DFT results

1. ZrTeHBr (R3m), on the lattice of ZrTeHI: DD-RSH-CAM calculated E_gap 2.37 eV
2. ordered AlTeBr0.25Cl0.25I0.5 (P1, No. 1): SCAN0 calculated E_gap 3.52 eV
3. H4 Pb1 (C2/c, No. 15), at 8 GPa: r2SCAN+rVV10 calculated E_gap 0.00 eV
4. PbTe (P63/mmc), +2.4% biaxial strain in the (11-20) plane: LC-ωPBE+SOC calculated E_gap 3.02 eV [measured: unstrained PbTe (cubic, Fm-3m): band gap = 0.31 eV (298 K)]
5. Au1 Pd1 Ru1 V1 (Pmmm, No. 47): DFT (r2SCAN) (remark: doubtful) calculated E_gap 0.00 eV
6. Mg1 Pb3 Se2 Te2 (R3m, No. 160), +2% (10-10) biaxial strain: hybrid DFT (HSE06) calculated E_gap 0.82 eV
7. WNbRuNi (P-1): hybrid DFT (HSE06) calculated E_gap 0.00 eV
8. Ba2In2O5 (Ima2), +2% biaxial strain in the (001) plane, other dimensions held: hybrid DFT (HSE06) calculated E_gap 2.07 eV [measured: Ba2In2O5 (Ima2): optical gap = 2.94 eV (at an unstated temperature, by diffuse reflectance spectroscopy, on a polycrystal)]
9. Pb2 S1 Sn1 Te2 (P3m1, No. 156), at 1.5 GPa: HISS calculated E_gap 0.67 eV
10. Ca1 Cd2 Se5 Zn2 (R3m, No. 160): DFT-LDA calculated E_gap 0.60 eV
11. Mn2 Ni1 Si1 (P4/mmm, No. 123): optB86b-vdW calculated E_gap 0.00 eV
12. Ba1 O2 Zn1 (Cmcm, No. 63), -0.5% (001) biaxial strain: DFT-LDA calculated E_gap 2.47 eV
13. Cd2Zn2S3Se (Cmm2): hybrid DFT (HSE06) calculated E_gap 2.28 eV
14. ScZn2Si (P4/mmm): OFR2 calculated E_gap 0.00 eV
15. Ag1 As1 Cu2 Te4 (I-42m, No. 121), +0.8% (001) biaxial strain: MS0 calculated E_gap 0.00 eV
16. zinc-blende InP (F-43m, No. 216), +1.2% [110]/[001] shear strain: DD-RSH-CAM calculated E_gap 1.31 eV [measured: unstrained InP (sphalerite, F-43m): band gap = 1.35 eV (at Γ)]
17. Cu1 Hf2 Zr3 (P4/mmm, No. 123): hybrid DFT (HSE06) calculated E_gap 0.00 eV
18. Mo1 Si4 V1 (C2/m, No. 12): DFT-LDA calculated E_gap 0.00 eV
19. Hf1 Mn3 Ti2 V6 (Immm, No. 71), -3.6% equibiaxial strain in (001), other strain components zero: HISS calculated E_gap 0.00 eV
20. Ca1 I6 Rb1 Sb1 (P312, No. 149): DFT (PBEsol) calculated E_gap 2.52 eV
21. Ag2Al2SeS3 (C2): DD-r2SCANH calculated E_gap 3.34 eV
22. Al1 Cr5 (P4/mmm, No. 123): DFT-LDA calculated E_gap 0.00 eV
23. Li1 Mg1 Pt1 Sn1 (F-43m, No. 216): hybrid DFT (HSE06) calculated E_gap 0.00 eV
24. Co1 Ir3 (Pm-3m, No. 221): DFT-LDA calculated E_gap 0.00 eV
25. PdIr7Si4 (I-42m): DFT (PBEsol) calculated E_gap 0.00 eV
26. In1 Pt2 Zn1 (Pmm2, No. 25): HSE12 calculated E_gap 0.00 eV
27. Cu2 Ni1 (Cmcm, No. 63): hybrid DFT (HSE06) calculated E_gap 0.00 eV
28. Ba1 Hf1 O6 Pb1 Zr1 (Cm, No. 8): DD-r2SCANH+SOC calculated E_gap 5.15 eV
29. Cl2 Sr1 (P4_2/mnm, No. 136): B3PW91 calculated E_gap 7.05 eV [measured: Cl2 Sr1 (Fm-3m): band gap = 7.5 eV (Cl K and L2)]
30. Li2CaBr4 (C2/m): hybrid DFT (HSE06) calculated E_gap 5.76 eV
31. Ga5 Rh1 Sc1 (P4/mmm, No. 123): DFT (r2SCAN) calculated E_gap 0.00 eV
32. ordered NaBa0.25Sr0.75As (P-43m, No. 215): CAM-B3LYP calculated E_gap 4.29 eV